Crystal  Symmetry  Case  measured  Functional  Remark  Result
LiAuRe2O8  I-4  -  -  PBEsol  -  electron effective mass m* 0.72 mₑ
trigonal intermetallic Al₂Cu  P3̄m1  under biaxial strain of +1.5% in the (112̄0) plane  -  PBE  without LO-TO splitting  maximum zone-center phonon frequency (no LO-TO splitting) 321 1/cm
rhombohedral tin lead silicide (Sn₂PbSi)  R3m  ε_[0001] = +1%, uniaxial  -  r²SCAN  -  volume 32.9 Å3/atom
trigonal MoWS₂Se₂  P3m1  -4.5% equibiaxial strain in (0001), other strain components zero  MoWS2Se2 (alloy, P63/mmc): optical gap 1.74 eV (nanostructure, UV-Vis absorbance)  GFN1-xTB (tight binding)  -  calculated Eg 1.06 eV
hexagonal ordered W₀.₅Mo₀.₅S₂  P6̄m2  under biaxial strain of +3% in the (0001) plane  -  PBE+D3(BJ)  -  hole effective mass mh* harmonically averaged over directions 0.580 mₑ; energy relative to the unstrained structure 26.35 meV atom⁻¹; average in-plane stress (tensile positive) 7.901 GPa
tetragonal intermetallic AgNiSn  I4/mmm  -  -  PBE  doubtful: it includes the strain energy of another functional's geometry  ΔHf 0.00 eV/atom
hexagonal tungsten phosphide  P6₃mc  -  -  PET-MAD-S 1.6 (machine-learned potential)  -  elastic tensor component C11 126.5 GPa; elastic tensor component C12 75.76 GPa; elastic tensor component C13 125.4 GPa; elastic tensor component C33 385.1 GPa; elastic tensor component C44 0.24 GPa
tin diselenide  -  freestanding sheet  -  PET-OMAD-S (machine-learned potential)  without LO-TO splitting  maximum zone-center phonon frequency (no LO-TO splitting) 256 1/cm
BaAu2Se2  I4/mmm  -  -  PBE  without LO-TO splitting  maximum zone-center phonon frequency (no LO-TO splitting) 139 1/cm
orthorhombic sodium nitrite  Imm2  uniaxial strain ∥ [010]: +1.6%, transverse dimensions constant  unstrained NaNO2 (Imm2): optical gap 3.14 eV (single crystal, 298 K, approximate, optical absorption edge)  PBEsol  -  calculated lowest direct band-gap energy E_dir 2.592 eV
tetragonal gadolinium nickel arsenide (Gd₄NiAs)  P4/mcc  -  -  PBE+U  -  volume 25.9 Å3/atom
L12 SnPt₃  -  -  volume 16.00 Å³/atom (diffraction)  r²SCAN  -  volume 16.4 Å3/atom
orthorhombic hafnium zirconium titanium nitride (HfZrTi₂N₄)  Pmmm  -  -  MACE-MPA-0 (machine-learned potential)  without LO-TO splitting  maximum zone-center phonon frequency (no LO-TO splitting) 579 1/cm
trigonal Ga₄TeSeS₂  P3m1  -  -  PBE+D3(BJ)  -  volume 24.2 Å3/atom
hcp magnesium  P6₃/mmc  at 1 gigapascals  Mg (P63/mmc) at ambient pressure: band gap 0 eV (a metal, no gap)  RPBE  -  calculated Eg 0.00 eV
orthorhombic aluminum niobate  Cmmm  under biaxial strain of +2.4% in the (010) plane  -  r²SCAN  -  volume 10.6 Å3/atom
rhombohedral ordered Cd₀.₅Zn₀.₅O  R3m  -  -  PBEsol  -  min. optical phonon freq. at Γ (imag. as negative) 47.18 1/cm
orthorhombic intermetallic AgCuAl₄  Cmmm  -  -  PBEsol  -  density of electronic states g(E) within roughly 0.2 eV on either side of the Fermi level 0.300 states/eV per atom
SiC3  Pmm2  at 4 GPa  -  r²SCAN  -  density of electronic states g(E) within roughly 0.2 eV on either side of the Fermi level 0.048 states/eV per atom
YScInN3  P-3m1  P-3m1 order with 0% unlike pairs  -  PBEsol  -  density ρ 6.349 g/cm³; mean distance to the closest neighbouring atom 2.320 Å; unit cell dimension a 3.312 Å; lattice constant c 16.01 Å
cubic Ge₅C₃  P4̄3m  ε_[001] = -2%, uniaxial  -  PBE  -  density ρ 5.627 g/cm³; mean distance to the closest neighbouring atom 2.099 Å; shortest Ge nearest-neighbour distance 2.070 Å; maximum first-shell bond length around germanium 2.285 Å; strain averaged over the two transverse directions 0.549 %
trigonal Ga₂B₄N₅As  P3m1  at 0.5 gigapascals  -  PBE+D3(BJ)  -  unit cell dimension a 2.582 Å; lattice constant c 22.15 Å; density ρ 4.256 g/cm³; mean distance to the closest neighbouring atom 1.719 Å; shortest B nearest-neighbour distance 1.490 Å; maximum first-shell bond length around boron 1.573 Å
monoclinic ordered Ta₀.₅Nb₀.₅N  C2/m  -  -  MACE-MPA-0 (machine-learned potential)  -  volume 11.4 Å3/atom
orthorhombic lead titanium ruthenium oxide (Pb₂TiRuO₆)  Pmm2  constrained to the Ba₂TiRuO₆ lattice  -  revTPSS  doubtful  net magnetization 0.13 Bohr magnetons per atom
cubic cesium rubidium zirconium chloride (CsRbZrCl₆)  F4̄3m  ε_[110] = -1.6%, uniaxial  -  PBE  -  density ρ 2.931 g/cm³; mean distance to the closest neighbouring atom 2.752 Å; shortest Cs nearest-neighbour distance 3.694 Å; maximum first-shell bond length around cesium 3.762 Å; strain averaged over the two transverse directions 0.451 %
tetragonal ZnBaAsF  P4/nmm  ε_[100] = -2.4%, uniaxial  -  r²SCAN  -  energy relative to the unstrained structure 3.797 meV atom⁻¹; stress along the uniaxial loading direction (positive for tension) -2.404 GPa
TaVN2  P3m1  -  -  PBE  -  ΔHf -0.81 eV/atom
trigonal titanium disulfide  P3̄m1  -  -  PBE+D3(BJ)  -  density of electronic states g(E) within roughly 0.2 eV on either side of the Fermi level 0.179 states/eV per atom; average Fermi velocity 3.346 10⁵ m/s
Cd8Se7Te  C2/m  -  -  HSEsol  -  calculated Eg 0.00 eV
orthorhombic intermetallic LuVHg  Fmm2  under biaxial strain of -1% in the (010) plane  -  PBE  -  calculated Eg 0.00 eV
rhombohedral B₆N₅P  R32  at 1 gigapascals  -  HSE06@PBE  -  calculated Eg 2.57 eV
orthorhombic tantalum niobium nitride (Ta₂NbN₃)  Imm2  ε_[001] = +3.6%, uniaxial  -  PET-OMat-S (machine-learned potential)  -  volume 11.2 Å3/atom